Task: estimate the GGA-PBEsol result for Pt2Co3Ni2Al7 (space group P2/m) (+3% shear strain between [010] and [100]).
Answer: density of states within about 0.4 eV of the Fermi level 0.515 states/eV per atom, spin polarisation near the Fermi level -5.82 %, largest spin moment on one atom 0.534 μB, energy relative to the unstrained cell 4.283 meV/atom and shear stress 3.732 GPa

Q: What does GGA-PBEsol give for B-type Sc2O3 (space group C2/m)?
A: The volume is 10.9 Å³/atom.
Measurements on Sc2O3 (Ia-3) find a volume of 11.92 Å³/atom (diffraction).

Task: estimate the GGA-PBEsol result for TaSi6C3Ge4 (space group R3m).
Answer: energy of formation 0.32 eV/atom

Task: estimate the GGA-PBEsol result for Mn2B2Al MAB phase.
Answer: density of states within about 0.2 eV of the Fermi level 0.535 states/eV per atom, spin polarisation near the Fermi level 21.09 % and largest spin moment on one atom 0.352 μB
In experiments on Mn2B2Al (Cmmm), the ordered moment is 0.71 μB (for Mn, at 1.6 K, by neutron diffraction).

Task: estimate the LDA result for NbW2Mo4 (space group I4mm).
Answer: density of states within about 0.2 eV of the Fermi level 0.480 states/eV per atom

Q: What does PET-MAD-S 1.6 (machine-learned potential) give for Nb3Ta2W3 (space group Immm)?
A: The volume is 17.3 Å³/atom.

Q: What does BEEF-vdW give for ordered CdSe0.8Te0.2 (space group R3m) (remark: doubtful: it includes the strain energy of another functional's geometry)?
A: The energy of formation is -0.56 eV/atom.

Task: estimate the HLE17 result for In3Al2N4Sb (space group R3m) (at 4.5 GPa).
Answer: density of states within about 0.2 eV of the Fermi level 0.101 states/eV per atom

Task: estimate the optB88-vdW result for YCu (space group Cmcm).
Answer: energy of formation -0.33 eV/atom
As measured, YCu (Pm-3m) has a formation enthalpy of -39 kJ/mol.

Q: What does SevenNet-0 (machine-learned potential) give for C4H6Te4 (space group P21/c) (remark: doubtful: it includes the strain energy of another functional's geometry)?
A: The energy of formation is 0.15 eV/atom.

Task: estimate the r²SCAN result for CuCoAl (space group P-62m) (remark: doubtful).
Answer: energy of formation -0.09 eV/atom

Task: estimate the GGA-PBEsol result for TiW5Al2 (space group P-4m2).
Answer: bulk modulus 241 GPa